According to r2SCAN, NbVCN [R3m] (-1.6% (0001) biaxial strain) has a unit cell dimension a of 3.003 Å, a lattice parameter c of 15.05 Å, a ρ of 7.198 g/cm³, a ⟨dNN⟩ of 2.096 Å, a smallest first-neighbour distance of vanadium of 2.013 Å and a d_max from V to its first coordination shell of 2.193 Å.
At the PBE level, ordered CdSn0.5Ge0.5O3 [R3] shows an effective mass of electrons of 0.16 m₀.
According to PBEsol+SOC, a sheet of SnGeSe2 has an effective mass of electrons of 0.15 m₀.
According to r2SCAN, antifluorite Rb2Se [Fm-3m] (at 2 GPa) has a calculated energy band gap of 2.38 eV.
According to PBEsol, NbSnS4 [C2/m] has a density of states N(E) averaged over approximately EF ± 0.2 eV of 0.414 states/eV per atom.
According to HSE06@PBE, wurtzite gallium(III) nitride (+0.5% uniaxial strain parallel to [11-20]) has a calculated Eg (direct) of 3.177 eV. In the lab, unstrained GaN (wurtzite, P63mc) shows a band gap of 3.44 eV (300 K).
At the RPBE level, CoPd [P-6m2] shows a density of states N(E) averaged over approximately EF ± 0.2 eV of 0.985 states/eV per atom, a mean carrier speed at the Fermi energy of 3.417 10⁵ m/s, a spin polarisation near the Fermi level of -73.01 % and a largest single-site spin moment (m_max) of 1.964 Bohr magnetons. When CoPd (alloy, Fm-3m) is measured, the ordered moment is 2 μB (for Co, neutron diffuse scattering).
According to PBEsol+D3(BJ), a sheet of GaTe (+2% uniaxial strain in its plane, at right angles to a shortest lattice vector) has an electron affinity (EA) of 3.66 eV.
At the PBE level, CrInNa2O4 [C2/m] (+1.5% (001) biaxial strain) shows a magnetic moment per atom of 0.38 Bohr magnetons per atom.
At the AM05 level, TaTiN2 [P4/mmm] shows a V/N of 9.9 Å^3/atom.
At the rev-vdW-DF2 level, ordered W0.25Mo0.75Te2 [Pmm2] (+1% uniaxial strain parallel to [100]) shows a mh* (harmonic average over directions) of 1.461 m₀, an E_strain of 0.857 meV per atom and a uniaxial tensile stress (negative in compression) of 1.129 GPa.
According to PBE, lutetium orthoniobate [P-4m2] (in the unit cell of VNbO4) has a ⟨dNN⟩ of 2.052 Å and a mean distance d_avg of the 4 nearest atoms from the Lu site of 2.113 Å.
At the HSE06@PBE level, ordered In0.25Ga0.5Al0.25P [Amm2] (-3% equibiaxial strain in (100), other strain components zero) shows a calculated Eg (direct) of 1.873 eV.
At the SevenNet-0+D3(BJ) (machine-learned potential) level, LaScO3 [I4/mcm] (at 5 GPa) shows a V/N of 12.7 Å^3/atom. In experiments on LaScO3 (Pnma) at ambient pressure, the volume is 13.31 Å³/atom (diffraction).
According to PBE, Al2WTi [P4/mmm] has a V/N of 15.8 Å^3/atom.
According to PBEsol, Pb3SrBa2O9 [Cmmm] has a V/N of 15.5 Å^3/atom.